{"formula": "TaZrCGe", "sg": "P-6m2", "xc": "r2SCAN", "volume per atom [Å3/atom]": 15}
{"formula": "Sr2Ir2GaGe", "sg": "P4mm, no. 99", "xc": "SevenNet-l3i5 (machine-learned potential)", "remark": "doubtful: it relaxed to a cell whose proportions differ from the given one's by over 8%", "volume per atom [Å3/atom]": 26}
{"formula": "Sr2MnCdO2Se2", "sg": "Cm, no. 8", "xc": "PET-OMat-S (machine-learned potential)", "volume per atom [Å3/atom]": 23}
{"formula": "B11 TiAu", "measured": "TiAu (Pm-3m): volume 17.23 Å³/atom (diffraction)", "xc": "PBEsol", "volume per atom [Å3/atom]": 16}